Computed values

Formula, Space group, System, Functional, Remark, Result, observed
Li2O4Te, "P4_122, tetragonal", -, r²SCAN+D4, -, net magnetization 0.0 Bohr magnetons per atom, -
CaNb2O6, "Pm-3, cubic", -, hybrid DFT (HSE06), -, calculated Eg^dir 3.26 eV; bandgap calculated with spin–orbit coupling (SOC) 3.22 eV, -
ordered Hf0.25Ti0.75N, "Cmmm, orthorhombic", -, DFT (r2SCAN), -, density 7.80 g cm⁻³; energy relative to competing phases 31 meV atom⁻¹; crystal binding energy relative to isolated atoms 6.86 eV per atom; density of states at the Fermi level 0.41 per eV per atom, -
AlRu4Sc3, "Pmmm, orthorhombic", -, RPBE, -, DFT-RPBE adsorption energy E_ads of H -0.87 eV; adsorption energy of CO calculated with the RPBE functional -2.35 eV; RPBE adsorption energy of H relative to that of CO 1.48 eV, -
TaRhSn, F-43m, -, DFT (r2SCAN), -, density 11.47 g cm⁻³; energy relative to competing phases -111 meV atom⁻¹; crystal binding energy relative to isolated atoms 6.08 eV per atom, -
Cr7Nd8O24Y, "P-1, triclinic", (02-3) surface plane, DFT (r2SCAN), 4f levels left out, valence band maximum below the vacuum level 4.6 eV, -
GaGe2Mg6, "P-62m, hexagonal", -, DFT (r2SCAN), -, density 3.34 g cm⁻³; energy relative to competing phases 81 meV atom⁻¹; crystal binding energy relative to isolated atoms 2.52 eV per atom; density of states at the Fermi level 0.21 per eV per atom, -
grattarolaite (Fe3O7P), -, -, DFT (r2SCAN), -, volume 12 A^3/atom, volume 11.54 Å³/atom (diffraction)